crystal  space group  system  experiment  functional  remark  result
Mg2PBr  R3m  -3% biaxial strain in the (11-20) plane  -  GGA-PBE  -  energy relative to the unstrained cell 6.000 meV/atom; mean in-plane stress, positive in tension -1.152 GPa
AgHgIn6  P-6m2  -  -  GGA-PBEsol  -  lattice constant a 6.529 Å; lattice constant c 5.182 Å; density 8.657 g/cm³; mean distance to the nearest neighbour 3.187 Å; shortest distance from Hg to its first shell of neighbours 3.199 Å; longest distance from Hg to its first shell of neighbours 3.265 Å
Ge4SSe3  Pm  -  -  rev-vdW-DF2  -  electron effective mass 0.24 electron masses
In4Se3S  P3m1  -  -  r²SCAN+rVV10  -  theoretical smallest direct gap 0.750 eV
Pd3PtSe4S4  P-1  +3% biaxial strain in the (001) plane  -  GGA-PBE  -  theoretical band gap 0.00 eV
Mg7Ti  P-6m2  +1.5% biaxial strain in the (0001) plane  -  GGA-PBE  -  strain normal to the (0001) plane -0.578 %
hexagonal lithium peroxide  -  +1% uniaxial strain along [11-20]  unstrained LiO (P63/mmc): optical gap 3.0 eV (powder, 295 K, UV/Vis diffuse reflectance)  r²SCAN  -  theoretical smallest direct gap 2.716 eV
Ti2W2MoS10  -  2D sheet, on the lattice of Nb2W2MoS10  -  r²SCAN  -  electron affinity 6.14 eV
AgAuCuSn  P3m1  -3% biaxial strain in the (0001) plane  -  GGA-PBEsol  doubtful  energy relative to the unstrained cell 12.77 meV/atom
Mg2OS  P-6m2  at 10 GPa  -  GGA-PBEsol  -  lattice constant a 3.188 Å; lattice constant c 5.624 Å; density 3.242 g/cm³; mean distance to the nearest neighbour 2.274 Å; mean distance from the Mg site to its 6 nearest neighbours 2.319 Å
SnSiO4  Cmmm  +1.6% biaxial strain in the (100) plane  -  CHGNet 0.3.0+D3(BJ) (machine-learned potential)  -  energy relative to the unstrained cell 6.793 meV/atom; mean in-plane stress, positive in tension 6.376 GPa
MgCdTe2  P-4m2  -  -  r²SCAN+D3(BJ)  -  volume 33.9 Å³ per atom